Computed values

crystal	space group	system	theory	remark	result	experiment
Ga3Al4Sb7	R3m	-	PBEsol	-	bulk modulus 53 GPa	-
Mg3HfZr5	Cm	-	r²SCAN	-	density of states within about 0.4 eV of the Fermi level 0.711 states/eV per atom; shear modulus (Hill average) 45.87 GPa; Young's modulus (Hill average) 113.8 GPa; highest zone-centre vibration of the computed cell 245.3 cm⁻¹; energy of mixing from MgZr2 and MgHf2 in the R-3m structure 1.152 meV/atom; Poisson's ratio (Hill average) 0.241	-
Ba3SrCaO5	Cm	-	PBEsol	-	highest zone-centre vibration of the computed cell 347.4 cm⁻¹	-
InCuHfSe3	Cmcm	-	PBEsol	doubtful: the gap is so narrow that the bands may be inverted	mean electron effective mass 0.25 electron masses	-
HfPb2GeO8	Cmm2	-	PBEsol	-	calculated band gap 0.25 eV	-
L12 Pt3Ag	Pm-3m	(001)-plane biaxial strain: +1.6%	PBEsol+SOC	-	density of states within about 0.2 eV of the Fermi level 1.010 states/eV per atom; mean Fermi velocity 3.498 10⁵ m/s	-
Ga2AlNP2	Imm2	-	PBEsol	-	mean electron effective mass 0.11 electron masses	-
TiRuAl5	P4/mmm	-	PET-OMAD-S (machine-learned potential)	-	volume 15.9 Å³ per atom	-
NbCuAl	P63/mmc	-	HSE06	-	calculated band gap 0.00 eV	-
sodium tetraiodoindate	I-4	-	LDA	doubtful: it relaxed to a cell whose proportions differ from the given one's by over 8%	volume 41.3 Å³ per atom	NaInI4 (P21/c): volume = 42.34 Å³/atom (diffraction)
Ca2La2Ru	P4/mmm	-	PBEsol	-	Poisson's ratio (Hill average) 0.301; longitudinal speed of sound in a polycrystal 3.708 km/s; transverse speed of sound in a polycrystal 1.980 km/s; elastic Debye temperature 203.2 K	-
Hf2ZrNb6Mo3	Cmmm	-	MACE-MPA-0 (machine-learned potential)	-	transverse speed of sound in a polycrystal 1.811 km/s; elastic Debye temperature 231.4 K	-
TaNb2Mn3	P4/mmm	-	PBEsol	-	elastic constant C33 474.4 GPa; elastic constant C44 71.14 GPa; Poisson's ratio (Hill average) 0.316; longitudinal speed of sound in a polycrystal 6.017 km/s; transverse speed of sound in a polycrystal 3.120 km/s; elastic Debye temperature 432.8 K	-
RuZnGa2	P4/mmm	-	GAM	-	formation energy -0.34 eV per atom	-
NbNiAl	F-43m	-	TM	-	formation energy -0.29 eV per atom	-
LiCa4P3N6	Im-3m	fixed LiCa4B3N6 cell	r²SCAN	-	calculated band gap 0.00 eV	-
Ni2As	P4/nmm	-	r2SCAN+rVV10	-	formation energy -0.22 eV per atom	-
BaTe	Pm-3m	at 6 GPa	PBEsol+D3(BJ)	-	volume 31.1 Å³ per atom	BaTe (Fm-3m) at ambient pressure: volume = 42.62 Å³/atom (diffraction)
ScInAl2N4	P-4m2	-	LMBJ	-	hole mass (harmonic mean over directions) 1.143 m_e	-
Y3PSe2	C2/m	-	N12	-	volume 22.4 Å³ per atom	-
Mg3ZnSe3Te	Pm	-	PET-OMat-S (machine-learned potential)	-	formation energy -1.04 eV per atom	-
CdI2-type silicon disulfide	-	pressure: 1.5 GPa	DD-RSH-CAM	-	calculated smallest direct gap 3.030 eV	-
CsScS2	R-3m	-	PBEsol	-	calculated smallest direct gap 2.258 eV	-
VSn2I6	C2/m	-	r2SCAN+rVV10	-	volume 38.3 Å³ per atom	-
Cs2CuAuCl6	I4/mmm	-	MACE-MPA-0 (machine-learned potential)	-	lowest optical phonon at the zone centre (negative if imaginary) 25.83 cm⁻¹	-
BaCaAsBr	R-3m	fixed BaCaSbBr cell	r²SCAN	-	mean distance to the nearest neighbour 3.148 Å; mean distance from the As site to its 4 nearest neighbours 3.099 Å	-
AlLa2	P4/mmm	-	r²SCAN	-	calculated band gap 0.00 eV	-
SrRhO6I	P312	-	PBEsol+U	-	lowest optical phonon at the zone centre (negative if imaginary) 127.4 cm⁻¹	-
magnesium metagermanate	P21/m	-	HSE06+D3	-	lowest optical phonon at the zone centre (negative if imaginary) 88.61 cm⁻¹	-
o-MAX TiMo2AlC2	-	-	r2SCAN+SOC	-	volume 12.1 Å³ per atom	-
Cd3Zn2Te5	I-4m2	-	PBEsol	-	lowest optical phonon at the zone centre (negative if imaginary) 30.50 cm⁻¹	-
A-type yttrium(III) oxide	P-3m1	[0001]–[11-20] shear strain: +3.6%	r²SCAN	-	calculated band gap 4.67 eV	unstrained Y2O3 (Ia-3): band gap = 5.6 eV (approximate value)